CoNb in P4/mmm by HSE06 → average volume per atom 13.6 Å³ per atom
CdAlSiN3 in P21, +3% biaxial strain in the (100) plane by HSE06 → average volume per atom 11.8 Å³ per atom
BaGa$_2$Se$_4$ in Cccm by r²SCAN+D4 → average volume per atom 28.8 Å³ per atom
Y2AuAg in Amm2 by PET-OMat-S (machine-learned potential) → average volume per atom 24.4 Å³ per atom
Sr$_2$SbBr in R$\bar{3}$m by PET-OMat-S+D3(BJ) (machine-learned potential) → average volume per atom 35.7 Å³ per atom
Cu2ZnGeS3Te in Cm by GAM → average volume per atom 22.2 Å³ per atom
NiCuN in P4/nmm, at 12 GPa by r²SCAN-L → average volume per atom 9.2 Å³ per atom
In$_4$Al$_3$P$_6$As in Cm by PET-MAD-S 1.6 (machine-learned potential) → average volume per atom 23.7 Å³ per atom
B19 TiPt in Pmma by HSE06 → average volume per atom 15.3 Å³ per atom [experiment: TiPt (Pm-3m): volume = 16.26 Å³/atom (diffraction)]
CaY2Pt2Au in I4mm by PET-MAD-S 1.6 (machine-learned potential) → average volume per atom 22.0 Å³ per atom
KCo$_2$P$_2$ in I4/mmm by PBEsol → average volume per atom 17.1 Å³ per atom
ZrSn$_2$S$_4$Se$_2$ in P3m1, -3% uniaxial strain along [11-20] by rVV10 → average volume per atom 24.1 Å³ per atom
HfNb2Ru3N6 in P312 by LDA → average volume per atom 10.1 Å³ per atom
CdSe (cadmium(II) selenide) in Fm$\bar{3}$m, at 1 GPa by vdW-DF3-opt1 → average volume per atom 22.4 Å³ per atom [experiment: CdSe (P63mc) at ambient pressure: volume = 28.05 Å³/atom (diffraction)]
TlCu$_3$S$_2$ in C2/m by r2SCAN → average volume per atom 18.0 Å³ per atom
Cs$_2$NbF$_4$ in I4/mmm by PET-MAD-S 1.6 (machine-learned potential) → average volume per atom 20.2 Å³ per atom
SnPb$_4$SeTe$_4$ in C2/m, +2% uniaxial strain along [001] by PBEsol → average volume per atom 32.1 Å³ per atom
ordered Si$_{0.5}$Ge$_{0.25}$Sn$_{0.25}$ in P3m1, -3% biaxial strain in the (10-10) plane by PET-OMat-S (machine-learned potential) → average volume per atom 23.7 Å³ per atom
NaGaO$_2$ (sodium metagallate) in I$\bar{4}$2d, -2% biaxial strain in the (100) plane by r2SCAN → average volume per atom 12.5 Å³ per atom [experiment: unstrained NaGaO2 (Pna21): volume = 13.12 Å³/atom (diffraction)]
LaYRu2Co2B4 in C222, +1.5% uniaxial strain along [100] by HSE06 → average volume per atom 14.0 Å³ per atom
In$_2$GaAs$_2$Sb in P1 by PBEsol (remark: doubtful: it relaxed to a cell whose proportions differ from the given one's by over 8%) → average volume per atom 28.2 Å³ per atom
In$_3$BN$_2$P$_2$ in P$\bar{4}$m2, +1.5% biaxial strain in the (001) plane by HSE06 → average volume per atom 16.9 Å³ per atom
MgCu$_2$GeSe$_4$ in I$\bar{4}$2m by N12 → average volume per atom 22.4 Å³ per atom
BaSrMgAs$_2$ in Cmc2$_1$, at 2 GPa by r2SCAN → average volume per atom 29.2 Å³ per atom
Bi$_2$Se$_3$ (dibismuth triselenide) in R$\bar{3}$c by SCAN+rVV10 → average volume per atom 31.0 Å³ per atom [experiment: Bi2Se3 (R-3m): volume = 28.38 Å³/atom (diffraction)]
B$_2$Al$_2$N$_3$As in Cmm2 by HISS → average volume per atom 10.1 Å³ per atom
Zn$_4$SeS$_2$Te in Cm by Stillinger-Weber (force field) → average volume per atom 22.9 Å³ per atom
Ga$_3$BN$_3$P in P3m1 by LDA → average volume per atom 11.3 Å³ per atom
BaIn$_2$ in Imma, -0.75% biaxial strain in the (001) plane by r2SCAN → average volume per atom 32.3 Å³ per atom
w-boron monoarsenide by PBEsol → average volume per atom 13.6 Å³ per atom [experiment: BAs (F-43m): volume = 13.63 Å³/atom (diffraction)]
GeSi$_2$ in Imma, -0.5% uniaxial strain along [010] by Tersoff (force field) → average volume per atom 20.8 Å³ per atom
Zr$_4$CdGa in I422, -1% uniaxial strain along [110] by r²SCAN+SOC → average volume per atom 21.3 Å³ per atom